[r2SCAN+D4] AuSbPBr (space group P3m1), under 0.5 GPa pressure: D(E) averaged from about 0.2 eV below to about 0.2 eV above EF = 0.346 states/eV per atom
[r²SCAN] CoPdSbAs (space group Pmm2) (remark: doubtful: two programs disagree under PBEsol): D(E) averaged from about 0.2 eV below to about 0.2 eV above EF = 0.563 states/eV per atom
[SCAN] Sr2BiNbO6 (space group P4/mmm): D(E) averaged from about 0.2 eV below to about 0.2 eV above EF = 0.129 states/eV per atom
[GGA-PBE] Ta2NbMoC4 (space group Cm), +1.6% biaxial strain in the (001) plane: D(E) averaged from about 0.2 eV below to about 0.2 eV above EF = 0.324 states/eV per atom, strain energy Es = 10.87 meV/atom, mean in-plane stress σ∥ (positive = tensile) = 10.16 GPa
[PBE+D3(BJ)] Sc3SbTe6 (space group R3m): D(E) averaged from about 0.2 eV below to about 0.2 eV above EF = 0.103 states/eV per atom
[LDA] Ga2NP (space group P-6m2) (remark: doubtful): D(E) averaged from about 0.2 eV below to about 0.2 eV above EF = 0.065 states/eV per atom
[LDA] NiPt (space group R-3m): D(E) averaged from about 0.2 eV below to about 0.2 eV above EF = 1.627 states/eV per atom, average band velocity magnitude at EF = 3.156 10⁵ m/s, spin polarisation in the vicinity of the Fermi level = -51.41 %, maximum local spin moment = 0.658 μ_B; vs lab value: Ni0.5Pt0.5 (alloy, Fm-3m): ordered moment = 0.28 μB (for Ni, magnetic diffuse neutron scattering)
[optB86b-vdW] MnCo2Pd (space group P4mm), +3% uniaxial strain parallel to [110]: D(E) averaged from about 0.2 eV below to about 0.2 eV above EF = 0.806 states/eV per atom, average band velocity magnitude at EF = 2.718 10⁵ m/s, spin polarisation in the vicinity of the Fermi level = -54.77 %, maximum local spin moment = 3.475 μ_B
[LDA] VSSe, freestanding sheet (remark: doubtful): D(E) averaged from about 0.2 eV below to about 0.2 eV above EF = 0.828 states/eV per atom, maximum local spin moment = 0.149 μ_B
[GGA-PBEsol] GaAlBi2 (space group P3m1), +1% biaxial strain parallel to (0001) (remark: doubtful): D(E) averaged from about 0.2 eV below to about 0.2 eV above EF = 0.046 states/eV per atom
[r²SCAN] InTaSe4 (space group P-6m2), under 2 GPa pressure: D(E) averaged from about 0.2 eV below to about 0.2 eV above EF = 0.761 states/eV per atom
[LDA] AgNi2Sb (space group R-3m), at 4.5 GPa: D(E) averaged from about 0.2 eV below to about 0.2 eV above EF = 0.536 states/eV per atom
[LDA] MnFe5 (space group P-3m1), +1.5% biaxial strain in the (0001) plane: D(E) averaged from about 0.2 eV below to about 0.2 eV above EF = 1.248 states/eV per atom, spin polarisation in the vicinity of the Fermi level = 48.41 %, maximum local spin moment = 2.069 μ_B
[GGA-PBE] β-brass (CuZn), under 10 GPa pressure: D(E) averaged from about 0.2 eV below to about 0.2 eV above EF = 0.241 states/eV per atom, average band velocity magnitude at EF = 13.56 10⁵ m/s, orientationally averaged unscreened plasma frequency = 9.814 eV, direction-averaged ρλ = 6.975 10⁻¹⁶ Ω m²
[GGA-PBE] 2H-Au: D(E) averaged from about 0.2 eV below to about 0.2 eV above EF = 0.310 states/eV per atom, average band velocity magnitude at EF = 12.83 10⁵ m/s
[WC] LaRu2BiO6 (space group R32): D(E) averaged from about 0.2 eV below to about 0.2 eV above EF = 0.616 states/eV per atom, spin polarisation in the vicinity of the Fermi level = -44.84 %, maximum local spin moment = 0.512 μ_B
[LDA] PtCuAl2 (space group P2/m), -1.5% biaxial strain parallel to (001): D(E) averaged from about 0.2 eV below to about 0.2 eV above EF = 0.332 states/eV per atom, average band velocity magnitude at EF = 7.216 10⁵ m/s, strain energy Es = 6.232 meV/atom, mean in-plane stress σ∥ (positive = tensile) = -4.887 GPa
[AM05] RbCuAlN2 (space group P-4m2), +1% biaxial strain parallel to (001): D(E) averaged from about 0.2 eV below to about 0.2 eV above EF = 0.608 states/eV per atom, spin polarisation in the vicinity of the Fermi level = 14.94 %, maximum local spin moment = 0.154 μ_B
[GGA-PBE] LiRhAl2 (space group Fm-3m), -1% biaxial strain parallel to (001): D(E) averaged from about 0.2 eV below to about 0.2 eV above EF = 0.364 states/eV per atom, average band velocity magnitude at EF = 8.155 10⁵ m/s
[r²SCAN] TiTaGe2Si2 (space group F222): D(E) averaged from about 0.2 eV below to about 0.2 eV above EF = 0.274 states/eV per atom
[AM05] CuZnS2 (space group Pmc21): D(E) averaged from about 0.2 eV below to about 0.2 eV above EF = 0.669 states/eV per atom
[GGA-PBE] fluorite-type CoSi2 (space group Fm-3m): D(E) averaged from about 0.2 eV below to about 0.2 eV above EF = 0.350 states/eV per atom, average band velocity magnitude at EF = 7.377 10⁵ m/s
[LDA] rocksalt TmN: D(E) averaged from about 0.2 eV below to about 0.2 eV above EF = 3.785 states/eV per atom, average band velocity magnitude at EF = 0.563 10⁵ m/s, spin polarisation in the vicinity of the Fermi level = -98.18 %, maximum local spin moment = 1.758 μ_B
[GGA-PBEsol] ZnInAl (space group P4mm): D(E) averaged from about 0.2 eV below to about 0.2 eV above EF = 0.358 states/eV per atom, average band velocity magnitude at EF = 9.698 10⁵ m/s
[WC] Ag3Sb (space group Pmmn): D(E) averaged from about 0.2 eV below to about 0.2 eV above EF = 0.253 states/eV per atom
[GGA-PBEsol] NbSn2S4Se2 (space group P3m1): D(E) averaged from about 0.2 eV below to about 0.2 eV above EF = 0.279 states/eV per atom
[LDA (VWN)] fct FePt, +1.5% biaxial strain parallel to (001): D(E) averaged from about 0.2 eV below to about 0.2 eV above EF = 0.710 states/eV per atom, average band velocity magnitude at EF = 4.726 10⁵ m/s, spin polarisation in the vicinity of the Fermi level = -35.72 %, maximum local spin moment = 2.864 μ_B; vs lab value: FePt (P4/mmm): ordered moment = 2.8 μB (for Fe, by neutron diffraction, on a bulk sample)
[GGA-PBEsol] RuCoNi2Al5 (space group Pmm2), under 16 GPa pressure: D(E) averaged from about 0.2 eV below to about 0.2 eV above EF = 0.842 states/eV per atom, spin polarisation in the vicinity of the Fermi level = -9.93 %
[optB88-vdW] AuGaTe2 (space group P3m1): D(E) averaged from about 0.2 eV below to about 0.2 eV above EF = 0.349 states/eV per atom
[LDA] nickeline (NiAs) (space group P63/mmc), at 10 GPa: D(E) averaged from about 0.2 eV below to about 0.2 eV above EF = 0.478 states/eV per atom
[SCAN] LiPdGa2 (space group Fm-3m), under 5 GPa pressure: D(E) averaged from about 0.2 eV below to about 0.2 eV above EF = 0.215 states/eV per atom, average band velocity magnitude at EF = 10.99 10⁵ m/s
[r²SCAN] Hf4C3N (space group Pm-3m): D(E) averaged from about 0.2 eV below to about 0.2 eV above EF = 0.151 states/eV per atom, Hill-averaged shear modulus GH = 210.1 GPa, Hill-averaged Young's modulus = 498.5 GPa, elastic tensor component C11 = 563.7 GPa, elastic tensor component C12 = 115.7 GPa, elastic tensor component C44 = 201.2 GPa